Calculated properties

Compound & Symmetry & System & Method & Remark & Calculated direct gap E$_g$,dir [eV] & expt. \\
\hline
InGaSeTe & P-6m2 & - & HSE06 hybrid DFT & - & 0.966 & - \\
ordered Hf$_{0.5}$Zr$_{0.5}$O$_2$ & P-4m2 & +2.25% shear strain between [110] and [001] & GW (G0W0 from PBEsol) & - & 6.055 & - \\
Pb2SbI & P3m1 & - & B3PW91 & - & 1.132 & - \\
stishovite (SiO$_2$) & P4$_2$/mnm & +2.25% shear strain between [110] and [001] & DFT-LDA & - & 5.370 & unstrained SiO2 (P42/mnm): optical gap = 8.75 eV (single crystal, 290 K, optical absorption threshold) \\
ordered CdSe$_{0.25}$Te$_{0.75}$ & P3m1 & +1% biaxial strain in the (0001) plane & GGA-PBE & - & 0.314 & - \\
ZnAgLaAs$_2$ & P3m1 & +3.6% shear strain between [1-100] and [0001] & TPSS & - & 0.442 & - \\
ZrS$_2$ & P-3m1 & - & HSE03 & - & 2.094 & - \\
NbLaPb$_2$O$_6$ & C2/m & +1% biaxial strain in the (010) plane & HSE06@PBE & - & 3.282 & - \\
Ta2S5 & Pmmn & - & r2SCAN meta-GGA & - & 1.370 & - \\
TaSbO$_5$ & P2/m & +2.4% biaxial strain in the (001) plane & AM05 & doubtful: the gap is so narrow that the bands may be crossed or inverted & 0.688 & - \\
ZrTiPb$_2$O$_6$ & P4mm & - & GGA-PBEsol & - & 2.022 & - \\
ZrO$_2$ & P4$_2$/nmc & -0.5% uniaxial strain along [001] & GW (G0W0 from LDA) & - & 5.841 & ZrO2 (tetragonal, P42/nmc): smallest direct gap = 5.87 eV (film, nanostructure, 5 nm layers in Al2O3 nanolaminate, Al2O3 absorption subtracted, optical transmission and reflection) \\
PtH$_4$ & I4$_1$md & +2% biaxial strain in the (001) plane, other dimensions held & HSE06@PBE & - & 3.678 & - \\
lonsdaleite Si & - & - & GW (G0W0 from PBE) & - & 1.584 & Si (diamond structure, Fd-3m): smallest direct gap = 3.35 eV (at Gamma point) \\
Sn$_2$Zn$_4$SiGeO$_{12}$ & R3 & at 10 GPa & HSE06@PBE & - & 3.800 & - \\
AlB$_3$N$_4$ & C2/m & -1% biaxial strain in the (001) plane & PBE0@PBE & doubtful: the cell may not be fully relaxed & 4.690 & - \\
NiAs-type BaO & - & - & GW (G0W0 from PBEsol) & - & 3.747 & BaO (NaCl type, Fm-3m): smallest direct gap = 3.98 eV (single crystal, 2 K, direct gap at X point) \\
SiC & P-6m2 & +3.6% biaxial strain in the (0001) plane, other dimensions held & HSE06@PBE & - & 2.312 & unstrained SiC (cubic, F-43m): smallest direct gap = 6.0 eV (300 K) \\
galena (PbS) & Fm-3m & - & TPSS & - & 0.452 & smallest direct gap = 0.41 eV (rocksalt, 300 K) \\
Pb$_3$SO$_6$ & Cmcm & - & DFT-LDA & - & 2.272 & - \\
InAgRb$_2$Cl$_6$ double perovskite & - & - & r²SCAN+D3(BJ) & - & 1.421 & - \\
B$_4$N$_3$P & Cm & +2.4% shear strain between [010] and [100] & r2SCAN meta-GGA & - & 2.326 & - \\
PbCaSe$_2$ & R-3m & - & GGA-PBEsol & - & 1.272 & - \\
GaAs & - & - & GGA-PBEsol & - & 0.193 & band gap = 1.42 eV (300 K, bulk) \\
TeSe2 & P43212 & - & GGA-PBE & - & 0.918 & - \\
cubic ZrPbO$_3$ & Pm-3m & at 4 GPa & HSE06@PBE & - & 3.495 & - \\
AlLuO$_3$ & P6$_3$/mmc & -1.5% biaxial strain in the (10-10) plane, other dimensions held & HSE06@PBE & - & 6.081 & - \\
GeSe & - & sheet, +3% biaxial strain in its plane & GGA-PBE & - & 1.325 & - \\
CdGeO$_3$ & R-3c & +1% biaxial strain in the (0001) plane & HSE06@PBE & - & 2.526 & - \\
ZnCdSi$_2$O$_6$ & R3 & - & HSE06@PBE & - & 4.949 & - \\
Bi$_2$PbSe$_4$ & - & sheet, +2% uniaxial strain in its plane, at right angles to a shortest lattice vector & HSE06@PBE & - & 1.527 & - \\
ScIn3Ga2P6 & Cm & - & DFT-LDA & - & 0.822 & - \\